Computed values

- UIrGa5 (P4/mmm), +1.5% uniaxial strain along [100]: SevenNet-0 (machine-learned potential) volume 18 Å³/atom [experimental value: unstrained UIrGa5 (P4/mmm): volume 17.96 Å³/atom (diffraction)]
- Ta3Ag (Pm-3n): EAM (force field) volume 19 Å³/atom